Simulation summary

Li₁₆Ta₁₅PO₄₈ [Cm] was studied in r2SCANh, where its calculated band-gap energy equals 3.59 eV.
Sc₃CrO₆ [R3̄] was studied in HSE06, where its heat of formation equals -3.40 eV per atom.
Within r²SCAN, the (10-10) surface of Zr7Co3 [P63mc] is found to have a r2SCAN-calculated energy of nondissociative adsorption of H₂ of -0.31 eV.
The V_Te (q = 0) defect in Ag₂InAlTe₄ [I4̄] (Te-rich regime) was studied in r2SCAN+rVV10, where its defect formation energy equals 2.44 eV.
Within r²SCAN, Hf₄TiC₅ [I4/m] is found to have a mean atomic volume of 12.1 Å^3/atom.
The (213̄0) surface of PtTl [P6₃/mmc] was studied in RPBE, where its workfunction equals 4.20 eV.
Within r²SCAN, the V_O (q = 0) defect in Li₂ZrTeO₆ [R3] (O-rich regime) is found to have a defect formation energy of 3.12 eV.
Within r²SCAN, HoAu₂Zn₉ [I4₁/amd] is found to have a mean atomic volume of 16.0 Å^3/atom.
Sc3Pd4In [Im-3m] was studied in r²SCAN, where its shear modulus G equals 35 GPa and its E equals 97 GPa.
Measurements on Cu2SnTe3 (phase not stated) find a formation enthalpy of -118.7 kJ/mol (298 K, EMF). Within r2SCAN+rVV10, Cu2SnTe3 [Imm2] is found to have a heat of formation of -0.15 eV per atom.
The F_O defect in cubic SrTiO₃ [Pm3̄m] was studied in the study of a defect (r2SCAN, against HSE06's band edges), where its E_f(defect) at EF = (EV + EC)/2 for the most favorable chemical potentials equals -1.55 eV.
In the lab, MgGeN2 (Pna21) shows a band gap of 4.28 eV (film, optical transmittance). orthorhombic MgGeN2 [Pna21] was studied in HSE06, where its calculated Eg^dir equals 4.11 eV.